DFT results

| Formula | Space group | System | Functional | Result | experiment |
|---|---|---|---|---|---|
| La2RuPt3P4 | P-4m2 | - | DFT (r2SCAN) | a-axis length 4.256 Å; c 9.731 Å | - |
| B5N2PAs2 | Cm | - | DFT (r2SCAN) | a-axis length 10.01 Å; b-axis lattice constant 3.066 Å; c 7.480 Å | - |
| SiWO5 | C2/c | Fe substituting for Si, 1 in 4 | DFT (r2SCAN) | a-axis length 7.574 Å; b-axis lattice constant 7.274 Å; c 7.354 Å; average of the 4 shortest interatomic distances from the doping site 1.768 Å; relative change in volume per atom 0.365 % | - |
| cadmium selenide | Fm-3m | Te on the Cd site, 1 in every 16 substituted | DFT-PBEsol | a-axis length 5.661 Å; average of the 6 shortest interatomic distances from the doping site 2.830 Å; relative change in volume per atom 1.091 % | - |
| HfTa2VC3 | R3m | - | DFT (r2SCAN) | a-axis length 3.117 Å; c 30.33 Å | - |
| KNaCdSnS4 | I-4 | Ga on the Cd site, 1 in every 4 substituted | DFT (r2SCAN) | a-axis length 6.944 Å; c 8.931 Å; average of the 4 shortest interatomic distances from the doping site 2.303 Å; relative change in volume per atom 0.544 % | - |
| wurtz-stannite MgCu2SiS4 | - | Ni on the Mg site, 1 in every 4 substituted | DFT (r2SCAN) | a-axis length 7.442 Å; b-axis lattice constant 6.365 Å; c 6.173 Å; average of the 4 shortest interatomic distances from the doping site 2.309 Å; relative change in volume per atom -1.505 % | - |
| KLa2TaO6 | R3 | W on the Ta site, 1 in every 4 substituted | hybrid DFT (HSE06) | a-axis length 6.080 Å; c 14.38 Å; average of the 6 shortest interatomic distances from the doping site 1.977 Å; relative change in volume per atom -0.611 % | - |
| La2BiTe | R-3m | - | DFT (r2SCAN) | a-axis length 4.661 Å; c 22.72 Å; density ρ 7.159 g/cc; nearest-neighbor distance averaged over all atoms 3.286 Å; minimum nearest-neighbour distance 3.281 Å | - |
| Pt3Ag | I4/mmm | - | DFT (r2SCAN) | a-axis length 3.965 Å; c 7.962 Å | - |
| NiAs-type aluminum phosphide | P6_3/mmc | Sb on the P site, 1 in every 18 substituted | DFT (r2SCAN) | a-axis length 3.623 Å; c 5.749 Å; average of the 6 shortest interatomic distances from the doping site 2.720 Å; relative change in volume per atom 2.548 % | - |
| Y6Au5Sn | Cmmm | - | DFT (r2SCAN) | a-axis length 5.096 Å; b-axis lattice constant 15.33 Å; c 7.280 Å; density ρ 9.560 g/cc; nearest-neighbor distance averaged over all atoms 3.097 Å; minimum nearest-neighbour distance 3.077 Å | - |
| ordered WS1.5Te0.5 | - | Ta on the W site (next to 5 S and 1 Te) in a sheet, 1 in every 12 substituted | DFT (r2SCAN) | a-axis length 3.292 Å; b-axis lattice constant 5.670 Å; distance between the outermost atomic planes 3.500 Å; average of the 6 shortest interatomic distances from the doping site 2.511 Å; per-atom area change ΔA/A0 1.334 % | - |
| FeAuZn | P4/nmm | - | DFT (r2SCAN) | a-axis length 3.060 Å; c 9.237 Å | - |
| NbMo4 | I4/m | - | DFT (r2SCAN) | a-axis length 7.107 Å; c 3.177 Å; density ρ 9.867 g/cc; nearest-neighbor distance averaged over all atoms 2.737 Å; minimum nearest-neighbour distance 2.729 Å | - |
| praseodymium arsenate | I4_1/a | - | DFT-PBEsol | a-axis length 5.121 Å; c 11.46 Å; density ρ 6.182 g/cc; nearest-neighbor distance averaged over all atoms 1.830 Å; minimum nearest-neighbour distance 1.710 Å | a = 5.126 Å (X-ray diffraction) |
| CsCo2P2 | I4/mmm | - | DFT (r2SCAN) | a-axis length 3.674 Å; c 14.58 Å; density ρ 5.277 g/cc; nearest-neighbor distance averaged over all atoms 2.462 Å; minimum nearest-neighbour distance 2.182 Å | - |
| LaY2In9 | P4/mmm | Sn on the In site (site 3 of 4), 1 in every 18 substituted | DFT (r2SCAN) | a-axis length 4.659 Å; c 14.09 Å; average of the 12 shortest interatomic distances from the doping site 3.294 Å; relative change in volume per atom 0.447 % | - |
| Ru2NiCuAl2 | P4mm | - | DFT (r2SCAN) | a-axis length 2.952 Å; c 8.626 Å | - |
| W2P3 | C2/m | - | DFT (r2SCAN) | a-axis length 12.72 Å; b-axis lattice constant 3.219 Å; c 9.254 Å; density ρ 9.833 g/cc; nearest-neighbor distance averaged over all atoms 2.385 Å; cell angle beta (conventional cell) 124.8 ° | - |
| ordered Ga0.75Al0.25P0.75Sb0.25 | P3m1 | Ni on the Al site (next to 3 P and 1 Sb), 1 in every 6 substituted | DFT (r2SCAN) | a-axis length 3.940 Å; c 26.25 Å; average of the 4 shortest interatomic distances from the doping site 2.346 Å; relative change in volume per atom -1.186 % | - |
| TiPd2 | I4/mmm | Ta substituting for Pd, 1 in 18 | DFT (r2SCAN) | a-axis length 3.226 Å; c 8.876 Å; average of the 14 shortest interatomic distances from the doping site 2.900 Å; relative change in volume per atom 1.136 % | - |
| strontium selenate | I4_1/a | - | hybrid DFT (HSE06) | a-axis length 5.253 Å; c 12.24 Å; density ρ 4.533 g/cc; nearest-neighbor distance averaged over all atoms 1.805 Å; minimum nearest-neighbour distance 1.643 Å | SrSeO4 (orthorhombic): density = 4.25 g/cm³ (298 K) |
| YScCS | R3m | Pb substituting for Y, 1 in 13 | DFT (r2SCAN) | a-axis length 3.587 Å; c 18.50 Å; average of the 6 shortest interatomic distances from the doping site 2.761 Å; relative change in volume per atom 0.262 % | - |
| Ta2VW3 | P4/mmm | - | DFT (r2SCAN) | a-axis length 3.180 Å; c 9.521 Å | - |
| ZrMo2VS8 | Pmm2 | As substituting for S (next to 2 Mo and 1 V), 1 in 16 | r2SCAN+D3(BJ) | a-axis length 3.276 Å; b-axis lattice constant 11.89 Å; c 5.740 Å; average of the 3 shortest interatomic distances from the doping site 2.522 Å; relative change in volume per atom -0.424 % | - |
| LaBiTe | Pnma | Sr on the La site, 1 in every 8 substituted | DFT (r2SCAN) | a-axis length 8.151 Å; b-axis lattice constant 4.457 Å; c 11.05 Å; average of the 9 shortest interatomic distances from the doping site 3.484 Å; relative change in volume per atom 0.341 % | - |
| AgAuSn | F-43m | - | DFT (r2SCAN) | a-axis length 6.448 Å; density ρ 10.49 g/cc; nearest-neighbor distance averaged over all atoms 2.792 Å; minimum nearest-neighbour distance 2.792 Å | - |
| ordered In0.125Ga0.125Al0.75N | P3m1 | - | DFT (r2SCAN) | a-axis length 3.164 Å; c 20.53 Å | - |
| orthorhombic PtSi | Pnma | Sc substituting for Pt, 1 in 16 | DFT (r2SCAN) | a-axis length 5.619 Å; b-axis lattice constant 3.598 Å; c 6.030 Å; average of the 10 shortest interatomic distances from the doping site 2.733 Å; relative change in volume per atom 1.122 % | - |
| orthorhombic silicon disulfide | - | vanadium on the Si site, 1 in every 12 substituted | r2SCAN+D3(BJ) | a-axis length 5.436 Å; b-axis lattice constant 9.708 Å; c 5.523 Å; average of the 4 shortest interatomic distances from the doping site 2.209 Å; relative change in volume per atom 0.082 % | - |
| BaTiV2O8 | P-3m1 | Br on the O site (1-fold site), 1 in every 24 substituted | DFT (r2SCAN) | a-axis length 5.541 Å; c 7.172 Å; mean shortest interatomic distance from the doping site 2.384 Å; relative change in volume per atom 2.107 % | - |